Task: estimate the HSE06 hybrid DFT result for ZnInGaSe3Te (P1) (P1 chemical order, 50% hetero-pairs).
Answer: ρ_calc 5.205 g/cc, average nearest-neighbor distance 2.483 Å, a-axis lattice constant 7.046 Å, length of lattice vector b 8.238 Å and unit-cell edge length c 10.90 Å

Task: estimate the HSE06+D3(BJ) result for Ta2Se (P4/nmm) ((001)-plane biaxial strain: -3%).
Answer: density of electronic states g(E) within roughly 0.2 eV on either side of the Fermi level 0.407 states/eV per atom, E_strain 45.40 meV atom⁻¹ and direction-averaged in-plane stress σip (positive for tension) -14.87 GPa

Q: What does rVV10 give for C3H5NTe2 (P-1)?
A: The arithmetic mean of the Voigt and Reuss shear moduli is 4.62 GPa, the isotropic Young's modulus in the Voigt–Reuss–Hill (VRH) scheme is 12.23 GPa and the Voigt-Reuss-Hill Poisson ratio ν_VRH is 0.324.

Task: estimate the MACE-MPA-0 (machine-learned potential) result for WPt7 (I4/mmm).
Answer: lowest zone-centre optic mode frequency (negative when imaginary) 72.76 cm-1

Task: estimate the r2SCAN meta-GGA result for LaNi4Ag (F-43m) (lattice fixed to that of LaPt4Ag).
Answer: density of electronic states g(E) within roughly 0.2 eV on either side of the Fermi level 1.047 states/eV per atom, spin polarization near the Fermi level -77.32 %, elastic stiffness coefficient c11 49.17 GPa, elastic stiffness coefficient c12 7.38 GPa, elastic stiffness coefficient c44 -15.44 GPa and largest on-site spin moment 0.525 μB

Task: estimate the DFT (PBEsol) result for BiSbO4 (I41/amd).
Answer: elastic stiffness coefficient c13 87.40 GPa, elastic stiffness coefficient c33 245.6 GPa, elastic stiffness coefficient c44 35.12 GPa, Voigt-Reuss-Hill Poisson ratio ν_VRH 0.365, vL (polycrystal) 4.837 km/s and aggregate shear-wave velocity VS 2.232 km/s

Task: estimate the r2SCAN+rVV10 result for Sn4Se3SC4N4F4 (Pm) (+1.5% biaxial strain parallel to (001), zero out-of-plane strain).
Answer: calculated minimum direct band gap 3.029 eV

Q: What does r2SCAN meta-GGA give for Rh4CuAl3 (R-3m)?
A: The cell volume per atom is 13 Å³ per atom.

Task: estimate the HSE06 hybrid DFT result for CaPb2Ti3O9 (Cmmm) (P = 4.5 GPa).
Answer: cell volume per atom 12 Å³ per atom

Task: estimate the DFT (PBEsol) result for Mg3Cu4Sn (I4/mmm).
Answer: density of electronic states g(E) within roughly 0.2 eV on either side of the Fermi level 0.254 states/eV per atom

Q: What does optB88-vdW give for LaPo (Fm-3m)?
A: The elastic stiffness coefficient c44 is 5.53 GPa and the Voigt-Reuss-Hill Poisson ratio ν_VRH is 0.340.

Task: estimate the HSE06 hybrid DFT result for CoAl2 (Fm-3m).
Answer: calculated bandgap 0.0 eV

Task: estimate the DFT (PBEsol) result for NbIrPb (F-43m) (remark: without LO-TO splitting).
Answer: highest Γ-point phonon frequency 182 cm-1

Q: What does r2SCAN meta-GGA give for GeSi5 (P2/c) ((001)-plane biaxial strain: +1%)?
A: The cell volume per atom is 21 Å³ per atom.

Q: What does DFT (PBEsol) give for Gd3S2F4 (I4/mmm) (+3% uniaxial strain parallel to [001]) (remark: doubtful: the average over energy may be far from the value at the Fermi level itself, and can even change the other way)?
A: The density of electronic states g(E) within roughly 0.2 eV on either side of the Fermi level is 2.568 states/eV per atom.

When C4H5N3O5 (P-1) is measured, a = 6.302, b = 6.923, c = 8.233 Å (single crystal, 170 K, single-crystal X-ray diffraction, on the paper's own axes).
Task: estimate the r2SCAN+D3(BJ) result for C4H5N3O5 (P-1).
Answer: a-axis lattice constant 6.184 Å, length of lattice vector b 6.839 Å, unit-cell edge length c 8.134 Å, ρ_calc 1.828 g/cc, average nearest-neighbor distance 1.137 Å and min. N–1NN distance 1.030 Å

Task: estimate the DFT (PBEsol) result for AgFe2SbTe4 (Aem2) (+1.2% biaxial strain in the (001) plane).
Answer: a-axis lattice constant 8.809 Å, length of lattice vector b 8.885 Å, unit-cell edge length c 11.92 Å, ρ_calc 6.066 g/cc, average nearest-neighbor distance 2.580 Å and min. Fe–1NN distance 2.504 Å

Q: What does WC give for nickeline (nickel monoarsenide) ((10-10)-plane biaxial strain: +3%)?
A: The density of electronic states g(E) within roughly 0.2 eV on either side of the Fermi level is 0.570 states/eV per atom, the average Fermi velocity is 5.486 10⁵ m/s, the E_strain is 13.89 meV atom⁻¹ and the direction-averaged in-plane stress σip (positive for tension) is 5.546 GPa.

Q: What does r2SCAN meta-GGA give for PNi2GaO6 (R3)?
A: The cell volume per atom is 9 Å³ per atom.

Q: What does PBEsol+DMFT give for Li2MgNi3H9 (P-3m1)?
A: The largest lasting magnetic moment of any d shell in the paramagnetic regime is 0.048 μB, the largest instantaneous d-shell magnetic moment is 0.934 μB and the quasiparticle mass enhancement 1/Z is 1.162.

Task: estimate the LAK result for ordered TiP0.5Sb0.5 (P6_3/mmc) ([11-20] axis strained by +2%, remaining dimensions unchanged).
Answer: R(589 nm) 42.89 %, optical constant n at 589 nm 3.379, extinction coefficient k at 589 nm 2.119, optical constant n at 193 nm 1.593 and extinction coefficient k at 193 nm 2.334

Task: estimate the PET-OMat-S (machine-learned potential) result for HfTaMo2O8 (C2/m).
Answer: cell volume per atom 12 Å³ per atom

Task: estimate the HSE06+BSE result for HgPtF6 (R-3).
Answer: median energy of optical transitions 6.747 eV

Task: estimate the HSE06+D3 result for AuCl3 (P21/c) (at 1 GPa).
Answer: calculated minimum direct band gap 2.588 eV